| Formula | Symmetry | Case | Method | Remark | Result | measured |
|---|---|---|---|---|---|---|
| NiY2Zn | Fm-3m | - | DFT (LDA) | doubtful: it includes the strain energy of another functional's geometry | energy of formation -0.33 eV per atom | - |
| Ta4FeRh | - | (101) film, about 8 Å thick, with Co for the outermost Fe | DFT (r2SCAN) | - | density of states within about 0.2 eV of the Fermi level 1.012 states/eV per atom | - |
| ilmenite-type calcium tin oxide | - | substitutional bismuth on the calcium site (Bi_Ca), 1 of 8 replaced | MACE-MPA-0 (machine-learned potential) | - | substitution energy 4.67 eV | - |
| NbSe2Cl2 | P-1 | - | GLLB-SC | - | mean electron mass 1.36 electron masses | - |
| D022 TiAl3 | I4/mmm | W substituting for Ti, 1 in 9 | rev-vdW-DF2 | doubtful: it includes the strain energy of another functional's geometry | substitution energy 0.77 eV | - |
| (10-10)-oriented GaRu3Sc4 surface | R-3m | t_film = 6.5 Å | WC | - | density of states within about 0.2 eV of the Fermi level 0.665 states/eV per atom | - |
| (100)-oriented GeSc5Se5 surface | C2/m | t_film = 5.7 Å | HSE03 | - | density of states within about 0.2 eV of the Fermi level 0.259 states/eV per atom | - |
| Zr4NbN4 | I4/m | (100) surface, 10.6 Å film | hybrid DFT (HSE06) | - | calculated band gap 0.00 eV | - |
| InGaS3 | P61 | Si substituting for Ga, 1 in 6 | DFT-PBEsol | - | calculated widest gap near the Fermi level 1.890 eV; calculated gap between filled and empty levels 0.000 eV | undoped InGaS3 (P61): band gap = 2.73 eV (imaging spectroscopic ellipsometry) |
| NSiTi2 | P63/mmc | neutral nitrogen-on-silicon antisite (N_Si), 32-atom supercell, elemental reference states | DFT (r2SCAN) | - | defect formation energy 0.95 eV | - |
| Bi3P6Sb5Se2 | Cm | - | DFT (r2SCAN) | doubtful: it relaxed to a cell whose proportions differ from the given one's by over 8% | volume 25.9 Å³ per atom | - |
| cobalt (Co) | P6/mmm | (0001) slab, t_film = 6.4 Å | DFT (LDA) | - | work function 5.21 eV | Co (P63/mmc): work function = 5.2 eV (single crystal, (0001) face, angle-resolved photoemission) |
| La2OS2 | Cmc21 | - | r²SCAN+D4 | - | mean electron mass 0.66 electron masses | - |
| MoSSe3W | Pmc21 | free-standing 2D crystal, N = 3 layers | DFT (r2SCAN) | doubtful | ionization potential 5.62 eV | - |
| RbLaTl2I6 | R3 | Pb substituting for Tl (site 1 of 2), 1 in 6 | DFT-PBEsol | - | substitution energy 1.59 eV | - |
| GeLa2Zn | Fm-3m | neutral hydrogen at an interstitial site (H_i), 32-atom supercell, elemental reference states | hybrid DFT (HSE06) | doubtful: it includes the strain energy of another functional's geometry | defect formation energy 0.01 eV | - |
| AlFeLi2O4 | Pmn21 | substitutional sulfur on the oxygen site (S_O) (site 2 of 3), 1 of 16 replaced | hybrid DFT (HSE06) | - | calculated widest gap near the Fermi level 3.363 eV; calculated gap between filled and empty levels 3.363 eV; net spin moment of the cell 20 μB; largest spin moment on one atom 4.151 μB | - |
| CHfMoN | P31m | substitutional indium on the molybdenum site (In_Mo) (3-fold site), 1 of 9 replaced | DFT (r2SCAN) | - | substitution energy 1.65 eV | - |
| (110)-oriented Al2GeSe surface | I-42d | t_film = 10.1 Å | hybrid DFT (HSE06) | - | calculated smallest direct gap 1.230 eV | - |
| TaW4Mo | P-3m1 | (11-20) surface, 11.2 Å film | MS0 | - | work function 4.73 eV | - |
| vanadium disilicide (VSi2) | I4/mmm | neutral missing silicon atom (Va_Si), 27-atom supercell | DFT (r2SCAN) | - | density of states within about 0.4 eV of the Fermi level 0.523 states/eV per atom | - |
| Cu2GeSe3 | P31m | Bi substituting for Ge, 1 in 6 | DFT-PBEsol | - | substitution energy 0.03 eV | - |
| Mn2VS4 | C2/m | - | PBEsol+DMFT | - | largest lasting moment of a d shell in the paramagnet 2.413 μB; largest instantaneous moment of a d shell 2.890 μB | - |
| InAl4Sb5 | I-4m2 | neutral Al-on-Sb antisite (site 3 of 3), 30-atom cell | vdW-DF-C09 | doubtful | net spin moment of the cell 0.274 μB; largest spin moment on one atom 0.074 μB | - |